Computed values

formula, symmetry, case, functional, remark, result, measured
Al₂AsSb, P3m1, "neutral As antisite on the Al site (site 6 of 6), vs. pure elements, 48 atoms/cell", r2SCAN+D4, doubtful: it includes the strain energy of another functional's geometry, E_f 1.74 eV, -
WMoS₂Se₂, Cm, -, PBE+D3(BJ), -, average volume per atom 18.6 Å^3/atom, -
In2AlGaO6, R3, -, MACE-MPA-0 (machine-learned potential), -, GH 79.49 GPa; Hill Young's modulus EH 207.9 GPa; highest phonon frequency at q = 0 for the cell used in the calculation 628.9 cm⁻¹; InAlO₃–InGaO₃ mixing energy (R32 endmembers as reference) -1.652 meV atom⁻¹; Hill-averaged Poisson ratio 0.307; polycrystalline longitudinal sound velocity 6.752 km s⁻¹, -
In3GaS6, R3, "neutral In interstitial, 30-atom cell", DFT-HSE06, -, calculated largest Eg near the Fermi energy 0.842 eV; calculated energy gap between occupied and unoccupied states 0.000 eV, -
defect stannite HgIn₂Te₄, -, -, DFT-r2SCAN, -, calculated VBM–CBM gap 0.87 eV, "band gap 0.9 eV (defect stannite, single crystal, 300 K, direct, E perpendicular to c, electroreflectance)"
Ru₄GeSi₃, R3, "B substituting for Si, 1/12 substitution", DFT-PBEsol, -, ΔE_sub 1.90 eV, -
Ag₂CuSn, P2₁/m, -, SevenNet-0 (machine-learned potential), without LO-TO splitting, highest Γ-point phonon frequency 165 cm⁻¹, -
PtNi₅, Cmmm, -, DFT-PBE, -, net magnetic moment μ 0.60 μB/atom, -
ScTi₃N₄, Pm3̄m, "neutral Ti vacancy, calculated in a cell of 32 atoms", DFT-PBE, -, N(E) within ~0.4 eV of EF 0.322 states/eV per atom, -
Sc4AlN5, I4/m, -, DFT-PBEsol, -, average volume per atom 10.6 Å^3/atom, -
BiSbTe3, P21/m, "sheet, 2 layers", PBE+D3(BJ), -, ionization potential (IP) 4.79 eV, -
Sb₂SSeTe, Pm, "two-dimensional crystal, thickness of 2 layers", PBE+D3(BJ), -, electron band mass 0.13 m0, -
lanthanum orthotantalate, P2/c, -, DFT-PBEsol, -, average volume per atom 13.6 Å^3/atom, LaTaO4 (Cmc21): volume 13.70 Å³/atom (diffraction)
PbTiCl6, R3, -, DFT (LDA), -, calculated VBM–CBM gap 1.90 eV, -
stishovite (silicon(IV) oxide), -, "(1 1 0) facet, thickness t = 5.9 Å", DFT-PBE, -, ionization potential (IP) 8.12 eV, SiO2 (amorphous): ionisation energy 9.4 eV
NbWCo4, F-43m, "neutral W-on-Co antisite, 24-atom cell", DFT-PBEsol, doubtful, M_tot per cell 0.026 μ_B; spin polarisation of the electronic states near the Fermi level -3.64 %, -
In₂GaSe₃, P1, -, HSE06@PBE, -, calculated VBM–CBM gap 1.21 eV, -
YOI, P4/nmm, -, HSE06@PBE, -, calculated lowest direct bandgap 4.722 eV, -
LiYHfZr, P3m1, "Ta substituting for Hf, 11.1% Ta substitution", DFT-PBEsol, -, N(E) within ~0.4 eV of EF 1.061 states/eV per atom, -
Ga₂B₃N₂P₃, Cm, -, MACE-MPA-0 (machine-learned potential), -, GH 35.58 GPa; Hill Young's modulus EH 91.89 GPa; highest phonon frequency at q = 0 for the cell used in the calculation 743.0 cm⁻¹, -
B2 rubidium bromide, -, "(1 1 0) facet, thickness t = 17.3 Å", DFT-PBEsol, -, surface energy γ 0.17 J/m², -
ScAgGe, P31m, "neutral Ag antisite on the Ge site (next to 3 Ag and 6 Sc), calculated in a cell of 27 atoms", DFT-r2SCAN, -, N(E) within ~0.4 eV of EF 0.373 states/eV per atom, -
GaAlAs₂, R3m, "(112̄0) facet, thickness t = 8.0 Å", DFT-PBEsol, -, electron affinity 4.22 eV, -
Li3Ga2, R-3m, "(0001) surface, 18.4 Å film", DFT-PBEsol, -, electron work function 4.33 eV, -
6H-barium metatitanate, -, "neutral O vacancy (site 2 of 2), vs. pure elements, 30 atoms/cell", DFT-PBE, -, E_f 4.69 eV, -
B27-titanium monoboride, -, "neutral B vacancy, 32-atom supercell, B-rich conditions", DFT-PBEsol, -, E_f 3.52 eV, -
trigonal elemental selenium, P3₂21, "Bi at a substitutional site, 1/27 substitution", DFT-PBE, doubtful: it includes the strain energy of another functional's geometry, ΔE_sub -0.24 eV, -
CoNi₂Cu₂, I4/mmm, "(1 1 0) facet, thickness t = 7.0 Å", optB88-vdW, -, calculated VBM–CBM gap 0.00 eV, -
WMoS₃Se, Cm, -, r2SCAN+D3(BJ), -, directionally averaged hole effective mass (harmonic mean) 0.737 m0, -
GaAl5N6, Cm, "Ge substituting for Al (site 2 of 5), 1 in 10", DFT (LDA), doubtful: it includes the strain energy of another functional's geometry, ΔE_sub 4.89 eV, -
ScInGe₂O₇, C2, -, MACE-MPA-0 (machine-learned potential), -, GH 50.06 GPa; Hill Young's modulus EH 133.6 GPa; Hill-averaged Poisson ratio 0.334; polycrystalline longitudinal sound velocity 6.485 km s⁻¹; transverse elastic wave velocity in the polycrystal 3.237 km s⁻¹; θD^el 457.8 K, -
β-indium(II) selenide, -, "neutral In vacancy, 32-atom supercell, In-rich conditions", r2SCAN+D3(BJ), -, E_f 2.97 eV, -